DFT results

When Al1 B1 N2 [#156] is calculated with LDA, the computed smallest valence-to-conduction band gap at the same k-point is 5.455 eV.
Experimentally, unstrained LaGaO3 (Pnma) has a band gap of 4.4 eV. When rhombohedral perovskite LaGaO3 (+3.6% biaxial strain parallel to (0001), zero out-of-plane strain) is calculated with HSE, the computed smallest valence-to-conduction band gap at the same k-point is 4.574 eV.